DFT results

| compound | space group | case | functional | remark | result | experiment |
|---|---|---|---|---|---|---|
| Ga5Al3As8 | R3m | - | PET-OMAD-S (machine-learned potential) | - | average lattice thermal conductivity at 300 K 24.41 W/m·K; basal-plane (⊥ c) lattice thermal conductivity at T = 300 K 27.84 W/m·K; c-axis κ_lat at 300 K 17.56 W/m·K; direction-averaged lattice contribution to the thermal conductivity at 300 K with every element isotopically pure 24.66 W/m·K | - |
| Mo₂RuNi | Pmmm | - | DFT (PBEsol) | - | density of states within about 0.2 eV of the Fermi energy 0.932 states/eV per atom; Fermi-surface average of v_F 3.574 10⁵ m/s; Voigt–Reuss–Hill shear modulus 111.2 GPa; polycrystalline Young's modulus (Hill) 294.9 GPa; free-carrier plasma energy averaged over all directions 6.162 eV; bulk resistivity × MFP, directional mean 7.137 10⁻¹⁶ Ω m² | - |
| Mg₂Cd₃S₃Te₂ | R3m | +1.6% uniaxial strain along [11-20], other dimensions held | HSE06 hybrid DFT | - | average nearest-neighbor distance 2.581 Å; minimum first-shell distance around S 2.454 Å; longest S bond length in the first coordination shell 2.618 Å | - |
| BaSeWO₆ | P3 | - | DFT (PBEsol) | doubtful | static dielectric constant ε_0 17.5 | - |
| ScNbO₄ | C2/m | +2.4% biaxial strain in the (001) plane | HSE06 hybrid DFT | - | calculated E_g (direct) 5.323 eV; total energy per atom referenced to zero strain 16.71 meV atom⁻¹; average in-plane stress (tensile positive) 7.761 GPa | ScNbO4 (P2/c): optical gap 4.8 eV (from a fit with excitons, not a Tauc plot, at room temperature, by diffuse reflectance, on a powder) |
| YAgTe2 | P2/m | - | DFT (PBEsol) | doubtful | mean electronic dielectric constant ε_∞ 11.34; polarization-averaged long-wavelength refractive index 3.367 | - |
| MgLa₂TiO₆ | C2/m | +2.4% uniaxial strain along [001], other dimensions held | DFT (PBEsol) | - | lowest optical phonon frequency at Γ (imaginary shown as negative) 86.68 1/cm; mean electronic dielectric constant ε_∞ 5.315; polarization-averaged long-wavelength refractive index 2.305 | - |
| GeSi₇ | Cm | on the lattice of SnSi7 | PET-OMat-S (machine-learned potential) | - | lowest optical phonon frequency at Γ (imaginary shown as negative) 104.0 1/cm | - |